Simulation summary

| formula | space group | system | method | remark | result | experiment |
|---|---|---|---|---|---|---|
| Na2S | P4_2/mnm, no. 136 | - | r²SCAN+rVV10 | doubtful: it includes the strain energy of another functional's geometry | ΔEf -1.2 eV per atom | Na2S (Fm-3m): formation enthalpy -365 kJ/mol (298 K, thermochemical tables) |
| AuCo2Fe2Ti | Imm2, no. 44 | - | TM | doubtful: it includes the strain energy of another functional's geometry | TiCo4Au–TiFe4Au mixing energy (F-43m endmembers as reference) -38.01 meV/atom | - |
| Cs2Mg2SnTe4 | C2/m, no. 12 | - | GGA-PBEsol | - | harmonic average of the effective mass of holes over crystal directions 0.789 m_e; shear modulus (VRH average) 12.12 GPa; Young's modulus (Voigt–Reuss–Hill average) 30.46 GPa; Poisson's ratio νH in the Hill approximation 0.256; longitudinal acoustic velocity (polycrystalline average) 2.797 km/s | - |
| AlGa2PTe3 | Cm, no. 8 | - | DFT-LDA | - | ΔEf -0.4 eV per atom | - |
| Ag2GaO4Tl | P-3m1, no. 164 | - | GGA-PBEsol | - | average DOS within approximately ±0.2 eV of the Fermi level 0.219 states/eV per atom; shear modulus (VRH average) 25.98 GPa; Young's modulus (Voigt–Reuss–Hill average) 72.85 GPa; C11 152.4 GPa; C12 82.50 GPa; C13 92.09 GPa | - |
| Br2PdSe6 | P-1, no. 2 | - | PBEsol+DMFT | - | calculated electronic band gap 1.0 eV | - |
| NaCl-type OSr | - | +0.75% uniaxial strain along [001] | rigid-ion Morse (force field) | - | mean atomic volume 17 Å^3/atom | unstrained OSr (Fm-3m): volume 17.19 Å³/atom (298 K, diffraction) |
| Ag2BaF8Ti | P2/m, no. 10 | - | PET-MAD-S 1.6 (machine-learned potential) | - | lowest Γ-point phonon frequency excluding acoustic modes (imaginary reported as negative) 36.94 cm-1 | - |
| Ag3NaSe4Zr | P-43m, no. 215 | - | r²SCAN | - | lowest Γ-point phonon frequency excluding acoustic modes (imaginary reported as negative) 34.16 cm-1; one-third of the trace of the high-frequency dielectric tensor 5.223; directionally averaged long-wavelength refractive index 2.285; birefringence (ne − no) 0.000 | - |
| InSSbSe2 | P3m1, no. 156 | - | HSE06+D3(BJ) | - | calculated lowest direct bandgap 0.721 eV | - |
| Cl3MgRb | Pm-3m, no. 221 | -0.5% biaxial strain in the (110) plane | WC | - | strain energy 0.253 meV/atom; average of the two in-plane principal stresses (tension taken as positive) -0.331 GPa | - |
| Al7As4Sb3 | R3m | on the lattice of Al7P4Sb3 | HSE | - | calculated lowest direct bandgap 1.437 eV | - |